Crystal & Symmetry & System & Method & Remark & Result & experiment \\
\hline
TiNiSi-type CoMnSi & - & - & DFT (r2SCAN) & - & volumetric mass density 6.55 g/cm³; decomposition energy (negative if stable) -11 meV per atom; atomisation energy per atom 4.67 eV/atom; density of states at the Fermi level 0.21 per eV per atom & - \\
BaCaSi & Pnma & - & DFT (r2SCAN) & - & V/N 33 A^3/atom & - \\
AlGeNi & #216 & (100) facet, spin-restricted & r2SCAN+rVV10 & - & surface formation energy 2.1 J/m² & - \\
CCl$_{3}$F$_{3}$Si & #14 & - & hybrid DFT (HSE06) & - & calculated bandgap energy 6.5 eV & - \\
holmium chromite (HoCrO$_{3}$) & #62 & - & r2SCANh & 4f moments left out & magnetization M 0.0 μ_B/atom & - \\
Ba$_{2}$P$_{3}$Pd$_{3}$ & #71 & (116) facet & RPBE & - & DFT-RPBE adsorption energy E$_{ads}$ of H -0.22 eV & - \\
AuCeRh$_{2}$ & #225 & - & DFT (r2SCAN) & - & magnetization M 0.0 μ_B/atom & - \\
MgSTeZn & #156 & - & hybrid DFT (HSE06) & - & calculated lowest direct bandgap 2.41 eV; calculated electronic band gap E$_{g}$ with SOC included 2.12 eV; volumetric mass density 3.99 g/cm³; decomposition energy (negative if stable) 60 meV per atom & - \\
MgRu$_{2}$Sb & #225 & (210) facet & DFT (PBEsol) & - & surface formation energy 2.0 J/m² & - \\
Al$_{4}$GaSb$_{5}$ & #44 & - & a fit to the RPA's screening (on r2SCAN's bands) & - & screening wavenumber 1.13 Å⁻¹ & - \\
ZrPd2 & I4/mmm & (112) surface & DFT (r2SCAN) & - & surface formation energy 1.7 J/m² & - \\
cubic barium tin oxide & #221 & - & an optimally tuned hybrid with spin-orbit coupling & - & calculated bandgap energy 3.2 eV & band gap = 2.99 eV (cubic perovskite, single crystal, 300 K, optical absorption) \\
potassium tetrafluoromanganate(III) (KMnF$_{4}$) & #14 & - & DFT (r2SCAN) & the magnetic order is undecided & highest magnetic moment on any atom 3.23 Bohr magnetons; saturation magnetic polarisation J$_{s}$ 0.54 T & KMnF4 (phase not stated): ordered moment = 3.06 μB (for Mn, 1.6 K, neutron powder diffraction) \\
linnaeite (tricobalt tetrasulfide) & - & - & DFT (r2SCAN) & - & modulus of rigidity (G) 65 GPa; Young's modulus of elasticity 162 GPa & - \\
ruthenium tetracarbonyl (RuC$_{4}$O$_{4}$) & #72 & - & r2SCAN+rVV10 & - & volumetric mass density 2.61 g/cm³; decomposition energy (negative if stable) 230 meV per atom; atomisation energy per atom 6.13 eV/atom & - \\
Ge4Te3Se & R3m & neutral Te vacancy & r2SCAN+rVV10 & - & ΔM$_{tot}$ per vacancy 0.00 Bohr magnetons & - \\
Y4HfN4 & R-3m & (10-17) surface & DFT (r2SCAN) & - & surface formation energy 1.2 J/m² & - \\
BSe$_{3}$Zr$_{3}$ & #11 & - & DFT (r2SCAN) & - & enthalpy of formation -1.4 eV/atom & - \\
MgO$_{4}$Zn$_{3}$ & #8 & - & DFT (r2SCAN) & - & calculated bandgap energy 1.8 eV & MgO4Zn3 (alloy, P63mc): band gap = 3.83 eV (film, optical absorption) \\
AgInS$_{5}$Zn$_{3}$ & #4 & - & DFT (r2SCAN) & - & bulk modulus K 70 GPa & - \\
As$_{4}$Hf$_{3}$Pd$_{4}$ & #6 & (10$\bar{1}$) facet & DFT (r2SCAN) & - & surface formation energy 1.1 J/m² & - \\
GaSiO3 & C2/c & - & r2SCAN+rVV10 & - & volumetric mass density 4.38 g/cm³; decomposition energy (negative if stable) 178 meV per atom; atomisation energy per atom 5.65 eV/atom & - \\
Be2PbGeP4 & I-4 & (001) surface & DFT (r2SCAN) & - & surface formation energy 0.8 J/m² & - \\
cerium sesquitelluride (Ce$_{2}$Te$_{3}$) & #62 & (101) facet & DFT (r2SCAN) & - & surface formation energy 0.5 J/m² & - \\
Ge$_{3}$NiSr & #107 & - & DFT (r2SCAN) & - & bulk modulus K 83 GPa & - \\
Li$_{7}$NbO$_{6}$ & #146 & (0001) facet & r2SCAN+rVV10 & - & electron affinity (semilocal DFT) 0.29 eV; ionisation potential from a semi-local functional 4.56 eV & - \\
Ge$_{2}$KN$_{3}$ & #36 & - & an optimally tuned hybrid (PBE-based, with a spin-orbit correction) & - & calculated difference between the minimum direct gap and the fundamental gap with the optimally tuned hybrid functional 0.00 eV & - \\
MoVZr & #74 & - & DFT (r2SCAN) & - & V/N 17 A^3/atom & - \\
Bi$_{2}$O$_{5}$Ti & #36 & - & HSE06 with spin-orbit coupling & - & difference between the direct and fundamental band gaps (HSE06+SOC) 0.06 eV; SOC-induced band gap narrowing (HSE06) 0.32 eV & - \\
B$_{3}$N$_{6}$NaSr$_{4}$ & #229 & - & DFT (r2SCAN) & - & V/N 15 A^3/atom & volume = 15.48 Å³/atom (diffraction) \\
AgCdGaS$_{4}$Zn & #82 & - & r2SCAN+rVV10 & - & enthalpy of formation -0.7 eV/atom & - \\
Mo3Ge & P42/nbc & - & DFT (r2SCAN) & - & V/N 15 A^3/atom & - \\